Calculated properties

ZnBaO2 in Pna2_1 by HSE06 hybrid DFT → cell parameter a 6.367 angstrom, b-axis length 7.379 angstrom, unit-cell edge length c 5.859 angstrom, mass per unit volume 5.664 g/cm^3, average nearest-neighbor distance ⟨dNN⟩ 2.111 angstrom, minimum interatomic distance 1.975 angstrom
Si5C7 in Pmm2 by r2SCAN meta-GGA → cell parameter a 2.939 angstrom, b-axis length 3.011 angstrom, unit-cell edge length c 13.30 angstrom
ZrTiPd2Cu2Al2 in P-4m2 by r2SCAN meta-GGA → cell parameter a 4.366 angstrom, unit-cell edge length c 6.307 angstrom
PtFe3, (100)-oriented film, with a thickness of about 7 Å by DFT (PBEsol) → cell parameter a 3.659 angstrom, b-axis length 14.84 angstrom, average nearest-neighbor distance ⟨dNN⟩ 2.502 angstrom, vertical height h between the lowest and highest atoms 5.594 angstrom
NaP in P2_12_12_1 by HSE06 hybrid DFT → cell parameter a 5.595 angstrom, b-axis length 6.025 angstrom, unit-cell edge length c 10.09 angstrom, mass per unit volume 2.108 g/cm^3, average nearest-neighbor distance ⟨dNN⟩ 2.554 angstrom, minimum interatomic distance 2.211 angstrom; vs experiment: a = 5.643, b = 6.038, c = 10.142 Å (diffraction, on the paper's own axes)
Ga2PdHf in Pnma by r2SCAN meta-GGA → cell parameter a 6.556 angstrom, b-axis length 4.067 angstrom, unit-cell edge length c 9.829 angstrom, mass per unit volume 10.76 g/cm^3, average nearest-neighbor distance ⟨dNN⟩ 2.605 angstrom, minimum interatomic distance 2.517 angstrom
Ni5Pt2Mn in Pmmm by DFT (PBEsol) → cell parameter a 3.608 angstrom, b-axis length 3.628 angstrom, unit-cell edge length c 7.251 angstrom
CuPt-type AgPd, In_Pd, 1 out of 16 by r2SCAN meta-GGA → cell parameter a 2.831 angstrom, unit-cell edge length c 13.93 angstrom, average of the 12 shortest interatomic distances from the doping site 2.858 angstrom, relative change in mean atomic volume 0.983 %
Mg2Ga in P63/mmc, Li substituting for Mg, 1 in 36 by r2SCAN meta-GGA → cell parameter a 3.143 angstrom, unit-cell edge length c 14.17 angstrom, average of the 12 shortest interatomic distances from the doping site 3.049 angstrom, relative change in mean atomic volume -0.425 %
Ga4P3As in P222_1 by r2SCAN meta-GGA → cell parameter a 5.506 angstrom, b-axis length 11.01 angstrom, unit-cell edge length c 5.501 angstrom
Sn4CuRu in Fmmm by r2SCAN meta-GGA → cell parameter a 9.351 angstrom, b-axis length 9.353 angstrom, unit-cell edge length c 11.06 angstrom
SnV3O8 in P2, Ta_V (site 2 of 3), 1 out of 6 by r2SCAN meta-GGA → cell parameter a 4.573 angstrom, b-axis length 5.542 angstrom, unit-cell edge length c 4.989 angstrom, average of the 6 shortest interatomic distances from the doping site 1.976 angstrom, relative change in mean atomic volume 2.747 %
beta-NbBiO4 by DFT (PBEsol) → cell parameter a 5.518 angstrom, b-axis length 7.638 angstrom, unit-cell edge length c 7.850 angstrom; vs experiment: a = 7.61, b = 5.536, c = 7.919 Å (powder X-ray diffraction, on the paper's own axes)
Cd2MgSeTe2 in Cm by HSE06 hybrid DFT → cell parameter a 4.520 angstrom, b-axis length 9.032 angstrom, unit-cell edge length c 10.07 angstrom
Al4Ga3As2Sb5 in P1, In_Al (site 3 of 4), 1 out of 8 by r2SCAN meta-GGA → cell parameter a 4.283 angstrom, b-axis length 7.414 angstrom, unit-cell edge length c 12.81 angstrom, average of the 4 shortest interatomic distances from the doping site 2.743 angstrom, relative change in mean atomic volume 1.281 %
Fe2Gd in Fd-3m, Mn_Fe, 1 out of 16 by DFT (PBEsol) → cell parameter a 7.118 angstrom, average of the 6 shortest interatomic distances from the doping site 2.512 angstrom, relative change in mean atomic volume -0.083 %